DFT results

1. Ag4CaP2 [Cmmm, #65], -0.8% biaxial strain in the (001) plane: DFT-PBEsol volume 17.6 Å^3/atom
2. ordered In0.2Ga0.8As [R3m, #160]: DFT-r2SCAN volume 23.9 Å^3/atom
3. CaSn2Te3 [P-3m1]: DFT (LDA) volume 30.8 Å^3/atom
4. Ca3Sc2O6 [I4/mmm]: DFT (LDA) volume 13.1 Å^3/atom
5. InAl3Mg2O8 [Cm, #8]: DFT (LDA) volume 9.1 Å^3/atom
6. w-BN, +1.2% uniaxial strain along [1-100]: PET-OMat-S (machine-learned potential) volume 6.0 Å^3/atom [experiment: unstrained BN (F-43m): volume = 5.91 Å³/atom (diffraction)]
7. HfSrO3 [R-3c, #167]: DFT-PBEsol volume 13.5 Å^3/atom
8. In3MgBa2 [Cm, #8], -0.75% biaxial strain in the (001) plane: DFT-r2SCAN volume 32.7 Å^3/atom
9. AlBN2 [P-4m2, #115], -3% uniaxial strain along [100]: SCAN+rVV10 volume 7.8 Å^3/atom
10. AuNaC2 [P4/mmm, #123]: DFT (LDA) volume 16.6 Å^3/atom
11. TiV2S5Te [P3m1, #156]: r2SCAN+D3(BJ) volume 19.3 Å^3/atom
12. AlWMoTi3 [I4/mmm, #139]: OFR2 volume 15.8 Å^3/atom
13. Pt2RuV [P4/mmm, #123]: PET-OMat-S (machine-learned potential) volume 14.4 Å^3/atom
14. ordered YTe0.5S0.5 [R3m, #160]: DFT-PBEsol volume 24.0 Å^3/atom
15. NbP2 [C2/m, #12]: HISS volume 15.6 Å^3/atom
16. NiCo3V2 [Cmmm, #65]: WC volume 10.9 Å^3/atom
17. FeCo4Mn [P6/mmm], -2.4% uniaxial strain along [0001]: DFT-PBEsol (remark: doubtful) volume 10.4 Å^3/atom
18. Li2Te [P63/mmc, #194]: DFT-r2SCAN volume 23.1 Å^3/atom [experiment: Li2Te (Fm-3m): volume = 22.93 Å³/atom (diffraction)]
19. ordered Sn0.75Ge0.25O2 [P-4m2, #115], -1% biaxial strain in the (110) plane: DFT-r2SCAN volume 12.7 Å^3/atom
20. Ca2SrAs2 [P-3m1, #164], -2.4% biaxial strain in the (0001) plane: DFT-r2SCAN volume 29.9 Å^3/atom
21. Cu3PSe4 [P-43m, #215]: DFT-r2SCAN volume 20.5 Å^3/atom [experiment: Cu3PSe4 (Pmn21): volume = 20.45 Å³/atom (diffraction)]
22. RhMnHf2 [P4/mmm, #123]: DFT-PBEsol volume 15.9 Å^3/atom
23. Zn3SnSe2STe [Cm, #8]: DFT-r2SCAN volume 25.4 Å^3/atom
24. VGe2 [P6222, #180]: DFT-HSE06 volume 14.2 Å^3/atom